Simulation summary

Ru$_{2}$TiGe in Fm$\bar{3}$m, no. 225 (temperature: 300) was studied in r²SCAN (remark: without scattering by electrons), where its lattice thermal conductivity along the most conductive direction at 300 K (BTE, r2SCAN) equals 26.29 W m-1 K-1, its r2SCAN-BTE orientationally averaged lattice thermal conductivity at 300 K in the isotopically pure limit equals 33.48 W m-1 K-1, its κ$_{lat}$ along the a axis at 300 K from the phonon Boltzmann equation in r2SCAN equals 26.29 W m-1 K-1, its b-axis κ$_{l}$ at T = 300 K obtained by solving the BTE with the r²SCAN functional equals 26.29 W m-1 K-1 and its r2SCAN BTE lattice thermal conductivity along c at 300 K equals 26.29 W m-1 K-1. Measurements on Ru2TiGe (Fm-3m) find a thermal conductivity of 11.2 W/(m K) (polycrystal, 300 K, less the electrons' part, PPMS thermal transport).

CaGaAl$_{3}$ON$_{4}$ in R3m, no. 160 (temperature: 300) was studied in r²SCAN, where its lattice thermal conductivity along the most conductive direction at 300 K (BTE, r2SCAN) equals 69.16 W m-1 K-1, its r2SCAN-BTE orientationally averaged lattice thermal conductivity at 300 K in the isotopically pure limit equals 56.05 W m-1 K-1, its r2SCAN BTE 4ph share of heat-carrying phonon scattering at T = 300 K equals 4.0 %, its phonon mean-free-path at a normalised accumulated thermal conductivity of 0.5 at 300 K (Peierls–Boltzmann equation, r²SCAN) equals 67.0 nm, its κ$_{lat}$ along the a axis at 300 K from the phonon Boltzmann equation in r2SCAN equals 69.16 W m-1 K-1 and its b-axis κ$_{l}$ at T = 300 K obtained by solving the BTE with the r²SCAN functional equals 69.16 W m-1 K-1.

ZnBeO$_{2}$ in I$\bar{4}$2d, no. 122 (temperature: 300) was studied in r²SCAN, where its lattice thermal conductivity along the most conductive direction at 300 K (BTE, r2SCAN) equals 28.23 W m-1 K-1, its r2SCAN-BTE orientationally averaged lattice thermal conductivity at 300 K in the isotopically pure limit equals 28.19 W m-1 K-1, its r2SCAN BTE 4ph share of heat-carrying phonon scattering at T = 300 K equals 4.3 %, its phonon mean-free-path at a normalised accumulated thermal conductivity of 0.5 at 300 K (Peierls–Boltzmann equation, r²SCAN) equals 154.5 nm, its κ$_{lat}$ along the a axis at 300 K from the phonon Boltzmann equation in r2SCAN equals 28.23 W m-1 K-1 and its b-axis κ$_{l}$ at T = 300 K obtained by solving the BTE with the r²SCAN functional equals 28.23 W m-1 K-1.

Cs$_{2}$K$_{2}$PdPtC$_{4}$ in P4$_{1}$2$_{1}$2, no. 92 (temperature: 300) was studied in r²SCAN, where its lattice thermal conductivity along the most conductive direction at 300 K (BTE, r2SCAN) equals 2.15 W m-1 K-1, its r2SCAN-BTE orientationally averaged lattice thermal conductivity at 300 K in the isotopically pure limit equals 1.60 W m-1 K-1, its r2SCAN BTE 4ph share of heat-carrying phonon scattering at T = 300 K equals 19.6 %, its phonon mean-free-path at a normalised accumulated thermal conductivity of 0.5 at 300 K (Peierls–Boltzmann equation, r²SCAN) equals 3.7 nm, its κ$_{lat}$ along the a axis at 300 K from the phonon Boltzmann equation in r2SCAN equals 2.15 W m-1 K-1 and its b-axis κ$_{l}$ at T = 300 K obtained by solving the BTE with the r²SCAN functional equals 2.15 W m-1 K-1.

ZnCo$_{2}$S$_{3}$ in I$\bar{4}$m2, no. 119 (temperature: 300) was studied in r2SCAN+rVV10 (remark: without scattering by spins), where its lattice thermal conductivity along the most conductive direction at 300 K (BTE, r2SCAN) equals 41.40 W m-1 K-1, its r2SCAN-BTE orientationally averaged lattice thermal conductivity at 300 K in the isotopically pure limit equals 39.88 W m-1 K-1, its κ$_{lat}$ along the a axis at 300 K from the phonon Boltzmann equation in r2SCAN equals 41.40 W m-1 K-1, its b-axis κ$_{l}$ at T = 300 K obtained by solving the BTE with the r²SCAN functional equals 41.40 W m-1 K-1 and its r2SCAN BTE lattice thermal conductivity along c at 300 K equals 29.41 W m-1 K-1.

alpha-LiAlO$_{2}$ (temperature: 300) was studied in r²SCAN, where its lattice thermal conductivity along the most conductive direction at 300 K (BTE, r2SCAN) equals 30.38 W m-1 K-1, its r2SCAN-BTE orientationally averaged lattice thermal conductivity at 300 K in the isotopically pure limit equals 24.83 W m-1 K-1, its r2SCAN BTE 4ph share of heat-carrying phonon scattering at T = 300 K equals 15.3 %, its phonon mean-free-path at a normalised accumulated thermal conductivity of 0.5 at 300 K (Peierls–Boltzmann equation, r²SCAN) equals 15.8 nm, its κ$_{lat}$ along the a axis at 300 K from the phonon Boltzmann equation in r2SCAN equals 30.38 W m-1 K-1 and its b-axis κ$_{l}$ at T = 300 K obtained by solving the BTE with the r²SCAN functional equals 30.38 W m-1 K-1. In experiments on LiAlO2 (P41212), the thermal conductivity is 13.5 W/(m K) (300 K, experimental value quoted from Ortiz et al.).

Within r²SCAN, ordered Mg$_{0.5}$Zn$_{0.5}$Br$_{2}$ in P2$_{1}$/c, no. 14 is found to have a lattice thermal conductivity along the most conductive direction at 300 K (BTE, r2SCAN) of 0.80 W m-1 K-1.

AgGaTeS in Cc, no. 9 (temperature: 300) was studied in r²SCAN, where its lattice thermal conductivity along the most conductive direction at 300 K (BTE, r2SCAN) equals 1.29 W m-1 K-1, its r2SCAN-BTE orientationally averaged lattice thermal conductivity at 300 K in the isotopically pure limit equals 1.06 W m-1 K-1, its r2SCAN BTE 4ph share of heat-carrying phonon scattering at T = 300 K equals 21.4 %, its phonon mean-free-path at a normalised accumulated thermal conductivity of 0.5 at 300 K (Peierls–Boltzmann equation, r²SCAN) equals 43.9 nm, its κ$_{lat}$ along the a axis at 300 K from the phonon Boltzmann equation in r2SCAN equals 1.11 W m-1 K-1 and its b-axis κ$_{l}$ at T = 300 K obtained by solving the BTE with the r²SCAN functional equals 0.95 W m-1 K-1.

Within r2SCAN+rVV10, Cs2HgSnTe4 in I-42m (temperature: 300) is found to have a lattice thermal conductivity along the most conductive direction at 300 K (BTE, r2SCAN) of 0.91 W m-1 K-1, a r2SCAN-BTE orientationally averaged lattice thermal conductivity at 300 K in the isotopically pure limit of 0.65 W m-1 K-1, a r2SCAN BTE 4ph share of heat-carrying phonon scattering at T = 300 K of 11.0 %, a phonon mean-free-path at a normalised accumulated thermal conductivity of 0.5 at 300 K (Peierls–Boltzmann equation, r²SCAN) of 14.3 nm, a κ$_{lat}$ along the a axis at 300 K from the phonon Boltzmann equation in r2SCAN of 0.51 W m-1 K-1 and a b-axis κ$_{l}$ at T = 300 K obtained by solving the BTE with the r²SCAN functional of 0.51 W m-1 K-1.

Within r2SCAN+rVV10, AlSnGeSb in R3m, no. 160 (temperature: 300) is found to have a lattice thermal conductivity along the most conductive direction at 300 K (BTE, r2SCAN) of 28.08 W m-1 K-1, a r2SCAN-BTE orientationally averaged lattice thermal conductivity at 300 K in the isotopically pure limit of 27.58 W m-1 K-1, a r2SCAN BTE 4ph share of heat-carrying phonon scattering at T = 300 K of 14.1 %, a phonon mean-free-path at a normalised accumulated thermal conductivity of 0.5 at 300 K (Peierls–Boltzmann equation, r²SCAN) of 191.8 nm, a κ$_{lat}$ along the a axis at 300 K from the phonon Boltzmann equation in r2SCAN of 28.08 W m-1 K-1 and a b-axis κ$_{l}$ at T = 300 K obtained by solving the BTE with the r²SCAN functional of 28.08 W m-1 K-1.

Within r²SCAN, Cs$_{2}$NaAs$_{3}$O$_{9}$ in P2$_{1}$3, no. 198 (temperature: 300) is found to have a lattice thermal conductivity along the most conductive direction at 300 K (BTE, r2SCAN) of 0.38 W m-1 K-1, a r2SCAN-BTE orientationally averaged lattice thermal conductivity at 300 K in the isotopically pure limit of 0.38 W m-1 K-1, a r2SCAN BTE 4ph share of heat-carrying phonon scattering at T = 300 K of 12.0 %, a phonon mean-free-path at a normalised accumulated thermal conductivity of 0.5 at 300 K (Peierls–Boltzmann equation, r²SCAN) of 16.8 nm, a κ$_{lat}$ along the a axis at 300 K from the phonon Boltzmann equation in r2SCAN of 0.38 W m-1 K-1 and a b-axis κ$_{l}$ at T = 300 K obtained by solving the BTE with the r²SCAN functional of 0.38 W m-1 K-1.

Within r²SCAN, Rb$_{2}$TlGaTe$_{4}$ in I$\bar{4}$2m, no. 121 (temperature: 300) is found to have a lattice thermal conductivity along the most conductive direction at 300 K (BTE, r2SCAN) of 1.31 W m-1 K-1, a r2SCAN-BTE orientationally averaged lattice thermal conductivity at 300 K in the isotopically pure limit of 0.79 W m-1 K-1, a r2SCAN BTE 4ph share of heat-carrying phonon scattering at T = 300 K of 12.0 %, a phonon mean-free-path at a normalised accumulated thermal conductivity of 0.5 at 300 K (Peierls–Boltzmann equation, r²SCAN) of 16.1 nm, a κ$_{lat}$ along the a axis at 300 K from the phonon Boltzmann equation in r2SCAN of 0.52 W m-1 K-1 and a b-axis κ$_{l}$ at T = 300 K obtained by solving the BTE with the r²SCAN functional of 0.52 W m-1 K-1.

Rb2Pt3S4 in Fmmm (temperature: 300) was studied in r²SCAN, where its lattice thermal conductivity along the most conductive direction at 300 K (BTE, r2SCAN) equals 3.49 W m-1 K-1, its r2SCAN-BTE orientationally averaged lattice thermal conductivity at 300 K in the isotopically pure limit equals 2.24 W m-1 K-1, its r2SCAN BTE 4ph share of heat-carrying phonon scattering at T = 300 K equals 19.8 %, its phonon mean-free-path at a normalised accumulated thermal conductivity of 0.5 at 300 K (Peierls–Boltzmann equation, r²SCAN) equals 10.5 nm, its κ$_{lat}$ along the a axis at 300 K from the phonon Boltzmann equation in r2SCAN equals 3.49 W m-1 K-1 and its b-axis κ$_{l}$ at T = 300 K obtained by solving the BTE with the r²SCAN functional equals 2.81 W m-1 K-1.

BeAl$_{2}$S$_{4}$ in I$\bar{4}$, no. 82 (temperature: 300) was studied in r²SCAN, where its lattice thermal conductivity along the most conductive direction at 300 K (BTE, r2SCAN) equals 27.22 W m-1 K-1, its r2SCAN-BTE orientationally averaged lattice thermal conductivity at 300 K in the isotopically pure limit equals 24.50 W m-1 K-1, its r2SCAN BTE 4ph share of heat-carrying phonon scattering at T = 300 K equals 4.5 %, its phonon mean-free-path at a normalised accumulated thermal conductivity of 0.5 at 300 K (Peierls–Boltzmann equation, r²SCAN) equals 108.8 nm, its κ$_{lat}$ along the a axis at 300 K from the phonon Boltzmann equation in r2SCAN equals 22.59 W m-1 K-1 and its b-axis κ$_{l}$ at T = 300 K obtained by solving the BTE with the r²SCAN functional equals 22.59 W m-1 K-1.

HgZnSnTe$_{4}$ in P$\bar{4}$2$_{1}$m, no. 113 (temperature: 300) was studied in r2SCAN+rVV10, where its lattice thermal conductivity along the most conductive direction at 300 K (BTE, r2SCAN) equals 1.16 W m-1 K-1, its r2SCAN-BTE orientationally averaged lattice thermal conductivity at 300 K in the isotopically pure limit equals 1.10 W m-1 K-1, its r2SCAN BTE 4ph share of heat-carrying phonon scattering at T = 300 K equals 18.6 %, its phonon mean-free-path at a normalised accumulated thermal conductivity of 0.5 at 300 K (Peierls–Boltzmann equation, r²SCAN) equals 38.7 nm, its κ$_{lat}$ along the a axis at 300 K from the phonon Boltzmann equation in r2SCAN equals 1.16 W m-1 K-1 and its b-axis κ$_{l}$ at T = 300 K obtained by solving the BTE with the r²SCAN functional equals 1.16 W m-1 K-1.

Within r2SCAN+rVV10, MgSb$_{2}$I$_{2}$ in P$\bar{3}$m1, no. 164 (temperature: 300) is found to have a lattice thermal conductivity along the most conductive direction at 300 K (BTE, r2SCAN) of 6.01 W m-1 K-1, a r2SCAN-BTE orientationally averaged lattice thermal conductivity at 300 K in the isotopically pure limit of 4.22 W m-1 K-1, a r2SCAN BTE 4ph share of heat-carrying phonon scattering at T = 300 K of 17.4 %, a phonon mean-free-path at a normalised accumulated thermal conductivity of 0.5 at 300 K (Peierls–Boltzmann equation, r²SCAN) of 33.7 nm, a κ$_{lat}$ along the a axis at 300 K from the phonon Boltzmann equation in r2SCAN of 6.01 W m-1 K-1 and a b-axis κ$_{l}$ at T = 300 K obtained by solving the BTE with the r²SCAN functional of 6.01 W m-1 K-1.